DFT results

| crystal | symmetry | system | method | remark | result | measured |
|---|---|---|---|---|---|---|
| In2Al2SbPAs2 | Pm | - | DFT (r2SCAN) | - | average distance d_avg from P to the 4 nearest atoms 2.524 Å; average distance d_avg from Sb to the 4 nearest atoms 2.733 Å | - |
| β1-AlCu3 (110) | Fm-3m, No. 225 | 6.2 Å slab | DFT (r2SCAN) | - | WF 4.74 eV | - |
| ZnMgCd2S2Se2 | Fmm2, No. 42 | - | DFT (PBE) | - | atomic volume 25.5 Å^3/atom | - |
| L10 NiCu | P4/mmm | (110) surface, 3.5 Å film | EAM (force field) | - | specific surface energy 2.78 J m-2 | - |
| LaRhSi3 | I4mm | (100) surface, 4.2 Å film | DFT (r2SCAN) | - | ⟨d_NN⟩ 2.537 Å; slab thickness between the outermost nuclei 2.368 Å; minimum interatomic distance 2.366 Å | - |
| Ga6In2Te3Se5 | P3m1, No. 156 | point defect Sn_Ga (site 1 of 6), doped with 16.7% tin | PBE+D3(BJ) | - | calculated occupied-unoccupied gap 0.000 eV | - |
| Al2GeSiO7 (010) | Cm, No. 8 | 7.8 Å slab | MACE-MPA-0+D3(BJ) (machine-learned potential) | - | specific surface energy 1.84 J m-2 | - |
| CeMg2Si2-type Pd2BaAs2 | - | - | DFT (r2SCAN) | - | unit-cell edge length a 4.375 Å; unit-cell parameter c 5.817 Å; mass density 7.457 g/cm3; ⟨d_NN⟩ 2.741 Å; average distance d_avg from Ba to the 16 nearest atoms 3.557 Å | a = 4.344, c = 5.754 Å (CeMg2Si2-type, primitive tetragonal, powder XRD) |
| ZrHf2S4Te2 | - | neutral point defect Zr_Hf in a sheet, simulation box of 36 atoms | DFT (PBEsol) | - | valence band maximum below the vacuum level 5.47 eV | - |
| AlAg2Sc (110) | Fm-3m, No. 225 | 4.6 Å slab | DFT (PBEsol) | - | near-Fermi-level density of states (DOS, window half-width ≈ 0.2 eV) 0.606 states/eV per atom | - |
| Pt2KSe3 | R-3m, No. 166 | neutral point defect V_K, 24 atoms per supercell, pure elements as reference | DFT (PBE) | doubtful | defect formation energy 2.65 eV | - |
| CaTe (calcium monotelluride) | - | slab model of the (110) surface, thickness ≈ 9 Å | DFT (PBEsol) | - | valence band maximum below the vacuum level 4.43 eV | - |
| Cd5SeTe4 | Cm, No. 8 | neutral point defect V_Cd (site 3 of 5), 30 atoms per supercell, pure elements as reference | DFT (r2SCAN) | - | defect formation energy 3.26 eV | - |
| Zr2Ir | I4/mcm | (101) surface, 6.4 Å film | optB88-vdW | - | WF 3.50 eV | - |
| ZrWAl6 | C2/m | under +1% of biaxial strain in the (001) plane ({101} on the underlying tetragonal axes) | revTPSS | - | near-Fermi-level density of states (DOS, window half-width ≈ 0.4 eV) 0.324 states/eV per atom | - |
| GaRu2P (100) | P2_1, No. 4 | 9.5 Å slab | LAK | - | WF 4.51 eV | - |
| alpha-lithium metagallate | R-3m, No. 166 | - | DFT (PBE) | - | calculated band gap 4.41 eV | LiGaO2 (Pna21): band gap = 5.6 eV (powder, optical band gap) |
| Si2GeSn | P3m1, No. 156 | neutral point defect V_Sn, 36 atoms per supercell, pure elements as reference | r²SCAN+rVV10 | doubtful: it includes the strain energy of another functional's geometry | defect formation energy 2.88 eV | - |
| TiHf3C2N2 | P4mm, No. 99 | point defect Cl_N (next to 2 Hf and 4 Ti), 1 of 8 replaced | DFT (PBE) | - | unit-cell edge length a 3.243 Å; unit-cell parameter c 9.192 Å; mean dopant-site bond length (CN = 6) 2.528 Å; relative change in volume per atom 3.096 % | - |
| CoSBr | Pmmn, No. 59 | 2D form, 2L | DFT (r2SCAN) | - | valence band maximum below the vacuum level 5.96 eV | - |
| TaSiC2 (10-10) | P6_3mc, No. 186 | 11.1 Å slab | DFT (PBEsol) | - | WF 4.86 eV | - |
| β-ruthenium tetraphosphide | - | - | DFT (PBEsol) | - | unit-cell edge length a 4.697 Å; length of lattice vector b 7.129 Å; unit-cell parameter c 7.507 Å | a = 4.713 Å (diffraction, on the paper's own axes) |
| CuCdF4 | I4/mcm, No. 140 | point defect Cr_Cu, 1 of 4 replaced | HSEsol | - | calculated occupied-unoccupied gap 0.777 eV; net spin magnetic moment per cell 7 μB; maximum spin magnetic moment on a single atom 3.033 μB | - |
| CuPt-ordered Ga2AsSb | R3m, No. 160 | neutral point defect Sb_i, simulation box of 28 atoms | DFT (PBEsol) | - | maximum atomic displacement in the host lattice 1.435 Å | - |
| V2Co3Si4 | P-3m1, No. 164 | - | WC | - | near-Fermi-level density of states (DOS, window half-width ≈ 0.4 eV) 0.487 states/eV per atom | - |
| Cd3Ag2Hg10Te15 | C2 | middle pair | DFT (r2SCAN) | - | calculated occupied-unoccupied gap 0.000 eV | - |
| HfN (hafnium(III) nitride) | P6_3mc, No. 186 | (11-20) surface, 6.9 Å slab | DFT (PBEsol) | - | specific surface energy 1.41 J m-2 | - |
| Ni2CdBr6 | C2/m, No. 12 | 2D form, 2L | rev-vdW-DF2 | - | electron affinity χ 5.54 eV | - |
| SnMo2WTe8 | Pm, No. 6 | point defect As_Te (site 8 of 8), 1 of 16 replaced | vdW-DF-C09 | doubtful: it includes the strain energy of another functional's geometry | substitution energy E_sub 0.43 eV | - |
| LuScSi2O7 | C2 | neutral Si vacancy, 33-atom cell, from the pure elements | r²SCAN+rVV10 | doubtful: it includes the strain energy of another functional's geometry | defect formation energy 15.78 eV | - |
| InGaO3 | R-3 | (0001) surface, 18.8 Å film | DFT (PBEsol) | - | specific surface energy 1.19 J m-2 | - |
| Ta2O5 (tantalum(V) oxide) | Cmmm, No. 65 | (010) surface, 13.0 Å slab | DFT (PBEsol) | - | valence band maximum below the vacuum level 5.64 eV | - |